Calculated properties

We ran mBJ on InN<sub>2</sub>Sc (P-4m2, tetragonal) (-1% biaxial strain in the (001) plane) and found that its calculated smallest direct gap is 2.961 eV.

We ran HSE06@PBE on CaC2 (I4/mmm) and found that its calculated smallest direct gap is 3.638 eV.

When antifluorite Na<sub>2</sub>Se (Fm-3m, cubic) is calculated with GW (G0W0 from PBE), the calculated smallest direct gap is 3.641 eV.

We ran GW (G0W0 from PBE) on AlN<sub>2</sub>Sc (P-4m2, tetragonal) (+2% biaxial strain in the (001) plane) and found that its calculated smallest direct gap is 4.098 eV.

We ran GGA-PBEsol on 2H-LiNbS<sub>2</sub> (-1.5% uniaxial strain along [0001]) and found that its calculated smallest direct gap is 1.519 eV.

Experimentally, Sr2InTaO6 (P21/c) has a band gap of 3.84 eV (powder, diffuse reflectance). We ran r2SCAN+rVV10 on Sr2InTaO6 (I4/m) and found that its calculated smallest direct gap is 4.867 eV.

As measured, unstrained BeO (wurtzite, P63mc) has a band gap of 10.5 eV (approximate value). We ran HSE on BeO (P42/mnm) (+1.5% shear strain between [100] and [001]) and found that its calculated smallest direct gap is 9.138 eV.

We ran PBE0 on GaN<sub>4</sub>Sc<sub>2</sub>Y (Cmmm, orthorhombic) and found that its calculated smallest direct gap is 2.256 eV.